Computed values

Formula & Space group & Case & Method & Remark & Result & experiment \\
\hline
monoclinic AuSb$_4$ & C2/c & - & PET-OMAD-S (machine-learned potential) & - & heat of formation 0.06 eV per atom & - \\
cubic BiDyPt & F$\bar{4}$3m & (001)-plane biaxial strain: -0.5% & DFT (PBE) & doubtful: the cells may be in different spin or electronic states, so their differences needn't come from the stated change & DOS within ~0.2 eV of E$_F$ 2.099 states/eV per atom; mean Fermi speed 0.770 10⁵ m/s; spin polarization near the Fermi level -88.91 %; highest spin moment of any atom 4.719 Bohr magnetons; E(ε) − E(0) -33.07 meV per atom; mean in-plane stress σ$_∥$ (positive = tensile) -0.623 GPa & - \\
ilmenite-type GeMnO$_3$ & - & - & LAK & - & hole effective mass (harmonic mean over directions) 2.624 m_e; highest spin moment of any atom 4.514 Bohr magnetons & ordered moment 4.6 μB (for Mn, 4.2 K, time-of-flight neutron powder diffraction) \\
rock salt NSc & - & uniaxial strain ∥ [001]: +1% & DFT (r2SCAN) & - & E(ε) − E(0) 1.262 meV per atom; uniaxial tensile stress (negative in compression) 3.484 GPa & - \\
layered LiNbO$_2$ & - & (11$\bar{2}$0)-plane biaxial strain: +2% & HSE06@PBE & - & calculated bandgap energy 2.21 eV & - \\
monoclinic ordered Ge$_{1.5}$Si$_{1.5}$N$_4$ & Pm & - & PET-MAD-S 1.6+D3(BJ) (machine-learned potential) & - & average volume per atom 11.2 Å³ per atom & - \\
alpha-GaN & - & at 16 gigapascals & DFT (PBEsol) & - & low-frequency dielectric constant 9.3 & GaN (wurtzite, P63mc) at ambient pressure: static permittivity 10 (average) \\
tetragonal ordered Sn$_{0.5}$Ge$_{2.5}$Pb$_2$ & I$\bar{4}$m2 & - & SevenNet-0 (machine-learned potential) & without LO-TO splitting & highest-frequency Γ mode without LO–TO splitting 181 cm⁻¹ & - \\
H-phase AlCTi$_2$ & - & - & DFT (PBE) & without LO-TO splitting & highest-frequency Γ mode without LO–TO splitting 641 cm⁻¹ & - \\
AlHO$_2$ & - & freestanding sheet & PW91 & doubtful; without LO-TO splitting & highest-frequency Γ mode without LO–TO splitting 1379 cm⁻¹ & - \\
tetragonal BaMnSb$_2$ & I4/mmm & under uniaxial strain of +1.5% in the [110] direction, other dimensions fixed & hybrid DFT (HSE06) & - & highest spin moment of any atom 4.349 Bohr magnetons & BaMnSb2 (I4/mmm): ordered moment 3.95 μB (for Mn, at 4 K, by neutron diffraction, on a single crystal) \\
clinopyroxene CaMgO$_6$Si$_2$ & - & (001)-plane biaxial strain: +1% & DFT (LDA) & - & longest Ca bond length in the first coordination shell 2.704 angstrom; out-of-plane strain ε$_⊥$ for the (001) orientation -0.438 % & - \\
ScAl3O6 & R-3 & - & DFT (PBEsol) & - & lowest optical-branch frequency at the BZ center (negative for an imaginary mode) 218.2 cm⁻¹; average electronic part of the relative permittivity 3.533 & - \\
tetragonal HfO$_5$W & I4mm & at 6 gigapascals & MACE-MPA-0 (machine-learned potential) & - & average volume per atom 18.9 Å³ per atom & - \\
Cd3Cu4O7 & Imm2 & - & SevenNet-0 (machine-learned potential) & without LO-TO splitting & highest-frequency Γ mode without LO–TO splitting 508 cm⁻¹ & - \\
monoclinic HfS$_4$W & Pc & - & PET-MAD-S 1.6 (machine-learned potential) & without LO-TO splitting & highest-frequency Γ mode without LO–TO splitting 443 cm⁻¹ & - \\
tetragonal Ba$_3$Sn$_2$ & P4$_3$2$_1$2 & uniaxial strain ∥ [001]: -1.5% & HSE06@PBE & doubtful: the k-points may have missed a band edge, or a crossing of bands & calculated bandgap energy 0.87 eV & - \\
trigonal ordered In$_{0.5}$Ga$_{0.25}$Al$_{0.25}$N & P3m1 & P3m1 site ordering, fraction of unlike pairs = 10% & PET-OMAD-S (machine-learned potential) & - & relative energy vs. the P3m1 ordering with 20% heteroatomic pairs -4.924 meV per atom & - \\
B1 INa & - & - & DFT (PBE) & - & low-frequency dielectric constant 8.4 & static permittivity 7.28 (298 K) \\
hexagonal PbS$_2$Zn & P6$_3$mc & - & r2SCAN+rVV10 & - & hole effective mass (harmonic mean over directions) 0.617 m_e & - \\
orthorhombic Ca$_3$F$_8$Mg & Cmmm & (010)-plane biaxial strain: -1% & DFT (PBE) & - & longest Mg bond length in the first coordination shell 2.281 angstrom; out-of-plane strain ε$_⊥$ for the (010) orientation 0.482 % & - \\
monoclinic BiGaNb & Cc & - & SCAN & doubtful: it includes the strain energy of another functional's geometry & heat of formation -0.01 eV per atom & - \\
tetragonal N$_{11}$Na$_3$V$_6$ & P4bm & at 12 gigapascals & DFT (PBEsol) & - & average volume per atom 11.1 Å³ per atom & - \\
tetragonal ClCsI$_2$Sn & P4/mmm & - & HSE06@PBE & - & calculated E$_g$^dir 0.827 eV & - \\